Computed values

## sodium chromate(VI) in Cmcm
r2SCAN results
ε_inf: 2.76
optical refractive index: 1.66
double refraction: 0.012
optical reflectivity at photon energies below Eg: 0.062
electronic polarisability: 8.37 Å³ per formula unit
largest ωLO among the polar modes: 1012 cm-1
expt.: refractive index = 1.765 (powder, at 589 nm, least principal value, grain immersion in white light)

## AgZnF3 in R-3c
HSE06 results
ε_inf: 2.66
optical refractive index: 1.63
double refraction: 0.008
optical reflectivity at photon energies below Eg: 0.057
electronic polarisability: 5.28 Å³ per formula unit

## InNbO3 in R-3
HSE06 results
ε_inf: 5.27
optical refractive index: 2.30
double refraction: 0.151
optical reflectivity at photon energies below Eg: 0.155
electronic polarisability: 12.4 Å³ per formula unit

## CaAl2Si2-type BaCd2As2
HSE06 results
ε_inf: 11.0
optical refractive index: 3.32
double refraction: 0.175
optical reflectivity at photon energies below Eg: 0.288
electronic polarisability: 25.0 Å³ per formula unit

## rhombohedral diarsenic tritelluride
r2SCAN and r2SCAN+rVV10 results
ε_inf: 49.8
optical refractive index: 7.06
double refraction: 2.119
optical reflectivity at photon energies below Eg: 0.565
electronic polarisability: 31.9 Å³ per formula unit
largest ωLO among the polar modes: 188 cm-1
expt.: As2Te3 (phase not stated): refractive index = 3.8 (film, wavelength 1-8 um)

## Ag2SiP2 in I-42d
HSE06 results
ε_inf: 11.3
optical refractive index: 3.36
double refraction: 0.026
optical reflectivity at photon energies below Eg: 0.294
electronic polarisability: 17.0 Å³ per formula unit

## BaCu3O4 in Cmmm
HSE06 results
ε_inf: 4.24
optical refractive index: 2.06
double refraction: 0.479
optical reflectivity at photon energies below Eg: 0.120
electronic polarisability: 14.8 Å³ per formula unit

## RbWO(P2O7) in P21/c
HSE06 results
ε_inf: 2.67
optical refractive index: 1.63
double refraction: 0.042
optical reflectivity at photon energies below Eg: 0.058
electronic polarisability: 15.3 Å³ per formula unit

## C12H12N10O10S2Zn in P-1
HSE06 results
ε_inf: 2.58
optical refractive index: 1.61
double refraction: 0.147
optical reflectivity at photon energies below Eg: 0.054
electronic polarisability: 41.2 Å³ per formula unit

## CdGaSbTe in R3m
r2SCAN and r2SCAN+rVV10 results
ε_inf: 12.2
ionic permittivity: 2.31
optical refractive index: 3.49
double refraction: 0.232
optical reflectivity at photon energies below Eg: 0.307
electronic polarisability: 23.6 Å³ per formula unit

## Al2TeS4 in I4/m
r2SCAN results
ε_inf: 6.20
ionic permittivity: 9.36
optical refractive index: 2.49
double refraction: 0.543
optical reflectivity at photon energies below Eg: 0.182
electronic polarisability: 25.4 Å³ per formula unit

## K2B12H12 in Fm-3
HSE06 results
ε_inf: 2.53
optical refractive index: 1.59
double refraction: 0.000
optical reflectivity at photon energies below Eg: 0.052
electronic polarisability: 23.7 Å³ per formula unit